Simulation summary

Calculations on Mn4Pd3Pt in P4/mmm with AM05 (remark: not the ground state) yield a DOS within ~0.2 eV of EF of 0.431 states/eV per atom and a highest spin moment of any atom of 3.905 μ_B. With HISS, we obtain for CdI2-type GeI₂ in P3̄m1 (+0.75% (0001) biaxial strain) a calculated minimum direct band gap of 2.881 eV. In the lab, unstrained GeI2 (P-3m1) shows a band gap of 2.59 eV (optical measurement). With r2SCAN, we obtain for AsRbSn in P3m1 a hole effective mass (harmonic mean over directions) of 0.335 m_0. With GW (G0W0 from HSE06), we obtain for AgMgRbTe₂ in I4̄m2 (under uniaxial strain of -0.5% in the [001] direction) a calculated minimum direct band gap of 2.869 eV. With HSE06, we obtain for CdCo₂P₂ in I4/mmm ((100) biaxial strain, ε∥ = +1.5%, ε⊥ = 0) (remark: without LO-TO splitting) a highest phonon wavenumber at q = 0 (without LO–TO splitting) of 484 cm^-1. Calculations on Cu₃La₂O₆Y in C2/m with r2SCAN (remark: doubtful) yield a hole effective mass (harmonic mean over directions) of 2.025 m_0. Calculations on CO₈Si₃ in C2 with PBEsol yield a frequency of the lowest Γ-point optical mode (negative values denote imaginary frequencies) of 56.53 cm^-1, an ε∞ (isotropic average) of 2.280 and a n_avg (long-wavelength limit, mean over directions) of 1.510. Calculations on PtRuY₂Zn in Imm2 with r2SCAN yield a mean atomic volume of 20.1 Å3/atom. With HSE03+SOC, we obtain for AgAl₃Ba₂ in R3̄m a DOS within ~0.2 eV of EF of 0.485 states/eV per atom. Calculations on C₃Ca₃Se in P6̄m2 (under uniaxial strain of -1.5% in the [0001] direction) with PBEsol (remark: without LO-TO splitting) yield a highest phonon wavenumber at q = 0 (without LO–TO splitting) of 1733 cm^-1. With PBEsol, we obtain for Si₉Sn in R3m a calculated Eg of 0.00 eV. With SOGGA, we obtain for Cu₂Nb in Immm (lattice fixed to that of NbNi₂) a DOS within ~0.2 eV of EF of 0.623 states/eV per atom and an average Fermi velocity of 3.791 10⁵ m/s.